Calculated properties

| crystal | symmetry | case | method | remark | result | measured |
|---|---|---|---|---|---|---|
| vacancy-ordered double perovskite cesium hexabromostannate(IV) | - | - | r2SCAN | - | volume 36.8 Å3/atom | - |
| cotunnite tantalum oxide nitride | - | - | r2SCAN | - | density ρ 12.76 g/cm3; formation energy with respect to competing phases 259 meV atom⁻¹; cohesive energy 7.12 eV atom⁻¹ | - |
| ⅔ CH3 + ⅓ H on Ge(111) at +0.5% strain | - | - | PBEsol | counted from the hydrogen-terminated face | surface stress change Δτ 0.0149 N/m | - |
| tetragonal Cs2EuBr4 | No. 139 | - | r2SCAN+rVV10 | - | degree of elongation of the equilibrium particle shape 1; flatness of the Wulff construction 1.28; proportion of the equilibrium particle surface occupied by the dominant facet type 48 %; weighted surface energy of the Wulff shape 0.18 J m-2; 5 nm particle formation energy -2.081 eV atom⁻¹; relative area of the {001} form in the equilibrium morphology 41 % | - |
| monoclinic CuPO4 | No. 15 | - | r2SCAN+rVV10 | - | magnetization M 0.00 μB per atom | - |
| tetragonal ScZrSb | No. 139 | - | r2SCAN+rVV10 | - | volume 22.8 Å3/atom | - |
| monoclinic Li2SnTe3 | No. 12 | - | HSE06 | - | calculated E_g 0.15 eV | - |
| monoclinic AsPSe3 | No. 14 | - | r2SCAN+rVV10 | - | density ρ 4.43 g/cm3; formation energy with respect to competing phases -2 meV atom⁻¹; cohesive energy 3.05 eV atom⁻¹ | - |
| Gd4Ru3Pd | Im-3m | - | r2SCAN | - | largest atomic magnetic moment 7.11 μB; volume magnetization μ_0M 2.03 T; absolute DOS spin polarization at E_F 0.0 %; FM stabilisation energy against the most favourable competing order 11 meV per magnetic atom | - |
| rhombohedral strontium titanium trioxide (SrTiO3) | No. 167 | - | r2SCAN | - | ΔH_f -3.45 eV atom⁻¹ | SrTiO3 (cubic, Pm-3m): formation enthalpy -1670.7 kJ/mol (298 K) |
| hexagonal NaLuO2 | No. 194 | - | r2SCAN | - | magnetization M 0.00 μB per atom | - |
| rhombohedral TlZrTe2 | No. 166 | - | r2SCAN+rVV10 | - | magnetization M 0.00 μB per atom | - |
| CsLa2H2S2 | R-3m | - | r2SCAN | - | volume 25.1 Å3/atom | - |
| orthorhombic ordered Ba0.5Sr0.5H2 | No. 26 | - | rev-vdW-DF2 | - | volume 16.3 Å3/atom | - |
| trigonal Pt2GaSn2 | No. 164 | - | r2SCAN | - | ΔH_f -0.36 eV atom⁻¹ | - |
| silicon–germanium containing 30% germanium and 10^20 gallium atoms/cm³, annealed at 725 °C following growth at 900 °C in a hydrogen ambient of 10^0 bar | - | - | VASP (PBEsol with hybrid band edges) | - | log10 p (cm^-3) 20.00; log₁₀ solid solubility (cm⁻³) 19.95; dopant supersaturation 0.0254 eV | - |
| tetragonal ZrIr2 | No. 122 | NM calculation | r2SCAN | - | volume 16.7 Å3/atom | ZrIr2 (Fd-3m): volume 16.61 Å³/atom (diffraction) |
| B2 PdCu | No. 221 | - | PBE | - | magnetization M 0.00 μB per atom | - |
| WSe2, doped with 10^19.85 cm⁻³ Nb, grown at 900 °C with anion share 0.3 and 10^−3.5 bar of hydrogen, annealed at 425 °C | - | - | HSE06 defect energies with mass action | an upper limit | decimal logarithm of the compensation charge density in cm⁻³ 12 | - |
| (111)-oriented cubic RbSrPd4 surface | No. 216 | - | r2SCAN | - | surface energy σ 0.74 J m-2 | - |
| orthorhombic Co2NiAl3 | No. 63 | - | r2SCAN | - | ΔH_f -0.58 eV atom⁻¹ | - |
| (210)-oriented B2 LiPd surface | - | - | r2SCAN+rVV10 | - | work function 3.76 eV | - |
| L10 TiRh | - | - | r2SCAN+rVV10 | - | ΔH_f -0.79 eV atom⁻¹ | TiRh (phase not stated): formation enthalpy -143 kJ/mol, or -0.741 eV/atom (calorimetry at 1400 K, high-temperature mixing calorimetry) |
| rhombohedral HfCu4In | No. 166 | - | r2SCAN | - | density ρ 10.43 g/cm3; formation energy with respect to competing phases 13 meV atom⁻¹; cohesive energy 4.19 eV atom⁻¹; DOS(E_F) 0.42 per eV per atom | - |
| 4H-SiC:Al ([Al] = 10^17.8 cm⁻³, growth temperature 1550 °C, anion share 1) | - | - | HSE06 defect energies in mass action | - | log10 p (cm^-3) 16.91; log₁₀ solid solubility (cm⁻³) 19.38; dopant supersaturation -1.09 eV | - |
| orthorhombic BaErO2F | No. 62 | - | r2SCAN | - | volume 16.6 Å3/atom | - |
| tetragonal LuOAt | No. 129 | - | DD-RSH-CAM with spin-orbit coupling | - | calculated E_g 3.09 eV | - |
| NbN/1.4 nm HfO2/0.7 nm SiO2 gate stack with 1 Sc in the cap plane, 3 N in the oxygen plane, 4 W in the contact plane and 4 C in the second plane | - | - | PBEsol interface line-up with HSE06 oxide band edges | - | WF_eff 4.54 eV | - |
| cubic MgPtIn | No. 216 | - | r2SCAN | - | density ρ 8.81 g/cm3; formation energy with respect to competing phases 2 meV atom⁻¹; cohesive energy 3.94 eV atom⁻¹; DOS(E_F) 0.42 per eV per atom | - |
| thortveitite-type dicalcium diarsenate | - | - | r2SCAN | - | ΔH_f -2.27 eV atom⁻¹ | - |
| orthorhombic YScO2Te | No. 65 | - | HSE06 | - | magnetization M 0.00 μB per atom | - |
| TiFeSb | F-43m | - | r2SCAN | - | magnetization M 0.33 μB per atom | - |